First-principles data

GGA-PBE run on triclinic InGaAlAs3 (P1, no. 1) finished: unit-cell parameter a = 4.165 Å, unit-cell parameter b = 7.220 Å, unit-cell edge length c = 11.01 Å
GGA-PBE run on monoclinic ordered Ge0.5Si2.5N4 (Pm, no. 6), C-for-N substitution (C_N) (site 1 of 8), site fraction 1/16 finished: unit-cell parameter a = 7.770 Å, unit-cell parameter b = 2.949 Å, unit-cell edge length c = 7.804 Å, average distance from the impurity site to the 3 nearest atoms = 1.845 Å, change in cell volume per atom = 1.340 %
GGA-PBEsol run on orthorhombic ordered W0.6Mo0.4 (Fmmm, no. 69) finished: unit-cell parameter a = 3.145 Å, unit-cell parameter b = 4.450 Å, unit-cell edge length c = 22.27 Å, ρ_calc = 15.84 g/cc, mean nearest-neighbour distance = 2.724 Å, shortest interatomic distance d_min = 2.723 Å
rev-vdW-DF2 run on monoclinic ordered MnPS1.5Te1.5 (Cm, no. 8) finished: unit-cell parameter a = 6.399 Å, unit-cell parameter b = 11.07 Å, unit-cell edge length c = 7.009 Å, ρ_calc = 4.565 g/cc, mean nearest-neighbour distance = 2.324 Å, cell angle beta (conventional cell) = 107.5 deg
r2SCAN+D3(BJ) run on In2TeSe (Cm) finished: unit-cell parameter a = 17.59 Å, unit-cell parameter b = 4.182 Å, unit-cell edge length c = 7.191 Å, ρ_calc = 5.509 g/cc, mean nearest-neighbour distance = 2.701 Å, cell angle beta (conventional cell) = 96.02 deg
rev-vdW-DF2 run on WMoSSe3 (P3m1), Br substituting for S, 1 in 4 finished: unit-cell parameter a = 3.271 Å, unit-cell edge length c = 12.95 Å, average distance from the impurity site to the 3 nearest atoms = 2.645 Å, change in cell volume per atom = 0.751 %
PBE+D3(BJ) run on trigonal ordered AlSe0.75S0.25 (P3m1, no. 156), +3% biaxial strain in the (0001) plane finished: unit-cell parameter a = 3.794 Å, unit-cell edge length c = 15.86 Å
GGA-PBEsol run on PdNi, (100) film, about 13 Å thick ({111} on the underlying cubic axes) finished: unit-cell parameter a = 2.661 Å, unit-cell parameter b = 4.438 Å, mean nearest-neighbour distance = 2.503 Å, vertical distance between the top and bottom atoms = 10.80 Å
GGA-PBEsol run on orthorhombic TiMoSi4 (F222, no. 22) finished: unit-cell parameter a = 4.658 Å, unit-cell parameter b = 8.190 Å, unit-cell edge length c = 8.527 Å, ρ_calc = 5.230 g/cc, mean nearest-neighbour distance = 2.506 Å, shortest interatomic distance d_min = 2.486 Å
GGA-PBE run on BaPbZr2O6 (Pmm2), F substituting for O (4-fold site), 8.33% F finished: unit-cell parameter a = 4.229 Å, unit-cell parameter b = 8.475 Å, unit-cell edge length c = 4.285 Å, average distance from the impurity site to the 2 nearest atoms = 2.271 Å, change in cell volume per atom = 1.558 %
GGA-PBE run on monoclinic Ge7Si5 (Cm, no. 8) finished: unit-cell parameter a = 17.33 Å, unit-cell parameter b = 3.990 Å, unit-cell edge length c = 7.983 Å
PBE+D3(BJ) run on hexagonal NbMoS2Se2 (P-6m2, no. 187), Sb-for-Se substitution (Sb_Se), site fraction 1/8 finished: unit-cell parameter a = 3.231 Å, unit-cell edge length c = 12.75 Å, average distance from the impurity site to the 3 nearest atoms = 2.943 Å, change in cell volume per atom = 0.284 %
GGA-PBEsol run on tetragonal LiFeP (P4/nmm, no. 129) finished: unit-cell parameter a = 3.660 Å, unit-cell edge length c = 5.867 Å, ρ_calc = 3.962 g/cc, mean nearest-neighbour distance = 2.338 Å, shortest interatomic distance d_min = 2.200 Å [expt.: a = 3.692, c = 6.031 Å (powder X-ray diffraction)]
GGA-PBE run on cubic Cr (Im-3m, no. 229) (remark: doubtful) finished: unit-cell parameter a = 2.846 Å, ρ_calc = 7.492 g/cc, mean nearest-neighbour distance = 2.465 Å, average distance from Cr to its 8 nearest neighbors = 2.465 Å [expt.: a = 2.879 Å (bcc, 293 K), density = 7.19 g/cm³ (bcc, 293 K)]
GGA-PBEsol run on monoclinic ordered TiSi0.5Ge0.5 (P21/m, no. 11) finished: unit-cell parameter a = 5.022 Å, unit-cell parameter b = 3.633 Å, unit-cell edge length c = 13.41 Å
r2SCAN meta-GGA run on LaTh3Zn2 (Fmm2) finished: unit-cell parameter a = 5.438 Å, unit-cell parameter b = 10.93 Å, unit-cell edge length c = 10.99 Å, ρ_calc = 9.822 g/cc, mean nearest-neighbour distance = 3.047 Å, shortest interatomic distance d_min = 2.719 Å
GGA-PBEsol run on trigonal MnFeCo (P3m1, no. 156) finished: unit-cell parameter a = 2.420 Å, unit-cell edge length c = 5.945 Å, ρ_calc = 9.345 g/cc, mean nearest-neighbour distance = 2.399 Å, average distance from Co to its 12 nearest neighbors = 2.431 Å
GGA-PBE run on hexagonal Mo3InSe3 (P63/m, no. 176), Cr-for-Mo substitution (Cr_Mo), site fraction 1/12 finished: unit-cell parameter a = 9.092 Å, unit-cell edge length c = 4.488 Å, average distance from the impurity site to the 10 nearest atoms = 2.628 Å, change in cell volume per atom = -0.949 %
GGA-PBE run on tetragonal ordered Nb0.25Ta0.75O2 (P4/mmm, no. 123), In-for-Nb substitution (In_Nb), site fraction 1/4 finished: unit-cell parameter a = 3.503 Å, unit-cell edge length c = 11.46 Å, average distance from the impurity site to the 8 nearest atoms = 2.999 Å, change in cell volume per atom = 11.90 %
GGA-PBEsol run on orthorhombic Na3Ag2Cl5 (Immm, no. 71) finished: unit-cell parameter a = 3.933 Å, unit-cell parameter b = 5.524 Å, unit-cell edge length c = 19.43 Å, ρ_calc = 3.635 g/cc, mean nearest-neighbour distance = 2.749 Å, shortest interatomic distance d_min = 2.738 Å
GGA-PBE run on rhombohedral CdPtF6 (R-3, no. 148), Bi-for-Pt substitution (Bi_Pt), site fraction 1/4 finished: unit-cell parameter a = 5.382 Å, unit-cell edge length c = 14.94 Å, average distance from the impurity site to the 6 nearest atoms = 2.165 Å, change in cell volume per atom = 4.910 %
GGA-PBE run on NaFeAs (P4/nmm), Hf substituting for Na, 1 in 8 finished: unit-cell parameter a = 3.943 Å, unit-cell edge length c = 6.872 Å, average distance from the impurity site to the 9 nearest atoms = 2.767 Å, change in cell volume per atom = -2.129 %
GGA-PBEsol run on orthorhombic Ag2S (Cmcm, no. 63), -1% biaxial strain in the (001) plane finished: unit-cell parameter a = 4.620 Å, unit-cell parameter b = 6.851 Å, unit-cell edge length c = 7.313 Å
GGA-PBEsol run on fluorite-type PtSn2 (Fm-3m) finished: unit-cell parameter a = 6.457 Å, ρ_calc = 10.67 g/cc, mean nearest-neighbour distance = 2.796 Å, shortest interatomic distance d_min = 2.796 Å [expt.: a = 6.432 Å (polycrystal, Guinier powder XRD)]